First-principles data

According to rev-vdW-DF2, NbSi2C3 in P3m1 has a theoretical band gap of 0.00 eV.

At the mBJ level, TiO₂ (titanium(IV) oxide) in P6₂22 shows a me* of 1.41 m_e. In the lab, TiO2 (anatase, I41/amd) shows an electron mass of 1 m_e (smallest effective mass, slightly oxygen-deficient).

At the DFT (PBE) level, Li1 Mg1 Pt4 in P-6 (+1.2% biaxial strain in the (0001) plane) shows a DOS within ~0.2 eV of EF of 0.509 states/eV per atom, a total energy per atom referenced to zero strain of 4.649 meV per atom and an average of the two in-plane principal stresses (tension taken as positive) of 3.748 GPa.

According to DFT (PBEsol), Na6 Sn2 Zn1 in C2/m has a DOS within ~0.2 eV of EF of 0.115 states/eV per atom.

At the SCAN level, HgB2TiO6 in R-3 (-1.5% biaxial strain in the (0001) plane) shows a theoretical band gap of 2.55 eV.

According to DFT (PBE), Cd1 Mg1 Te3 Zn1 in P3m1 has a me* of 0.10 m_e.

According to DFT (PBE), O5 S1 Ti1 in Pnma (remark: doubtful) has a direction-averaged hole mass mh (harmonic mean) of 1.746 m_e.

According to RPBE, a sheet of GaS (-1.2% biaxial strain in its plane) has an ionization potential (IP) of 6.22 eV.

According to DFT (PBE), Ga1 N2 Y1 in P3m1 (remark: without LO-TO splitting) has a highest phonon wavenumber at q = 0 (without LO–TO splitting) of 606 cm⁻¹.

According to SCAN, Bi2TaSbO8 in Cmmm (remark: doubtful: it includes the strain energy of another functional's geometry) has a relative energy vs. Immm ordering of 0.163 meV per atom.

At the WC level, BiIn2GaO6 in R3 shows a theoretical smallest direct gap of 2.344 eV.

According to optB86b-vdW, B1 C1 Fe1 in P6₃mc (remark: doubtful: it includes the strain energy of another functional's geometry) has an E_f of 0.04 eV/atom.

At the DFT (r2SCAN) level, ordered In₀.₅Al₀.₅P₀.₅As₀.₅ in Pmm2 (on the lattice of InGaPAs) shows a theoretical band gap of 1.48 eV.

At the DFT (PBE) level, Cr1 Mo1 N2 in R-3m (remark: not the ground state) shows an E_f of -0.28 eV/atom.

According to DFT (PBEsol), a 2D form of ordered In₀.₅Ga₀.₅Te (remark: doubtful) has an ionization potential (IP) of 5.38 eV.

At the rVV10 level, Hf2 Se4 Te2 Zr1 in C2/m shows an average volume per atom of 28.2 Å³/atom.

According to PBE+D3(BJ), ordered InTe₀.₂₅Se₀.₅S₀.₂₅ in P3m1 has an average volume per atom of 30.1 Å³/atom.

At the PBEsol+SOC level, cubic zirconium(III) nitride (-1.2% biaxial strain in the (001) plane) shows a theoretical band gap of 0.00 eV. In experiments on unstrained ZrN (Fm-3m), the band gap is 0 eV (a metal, no gap).

At the PBE+D3(BJ) level, SbSeI (antimony selenide iodide) in Pnma (+1.2% biaxial strain in the (100) plane) shows an average volume per atom of 31.2 Å³/atom. In the lab, unstrained SbSeI (Pnma) shows a volume of 31.15 Å³/atom (diffraction).

At the HSE06@PBE level, La2 O5 Re1 in I4/m (-1.5% uniaxial strain along [110]) shows a theoretical smallest direct gap of 2.227 eV.

At the DFT (PBE) level, Ca1 Ta1 Te3 in P6₃/mmc shows an E_f of -0.55 eV/atom.

According to DFT-LDA, Bi1 Hf6 Sb1 in P-6m2 (on the lattice of Sc6BiSb) has a theoretical band gap of 0.00 eV.

According to MACE-MPA-0 (machine-learned potential), B6 Co21 Ni2 in Fm-3m has an E_f of -0.13 eV/atom.

At the DFT (PBE) level, ScFe4P2 in P42/mnm shows a maximum local spin moment of 1.020 μ_B.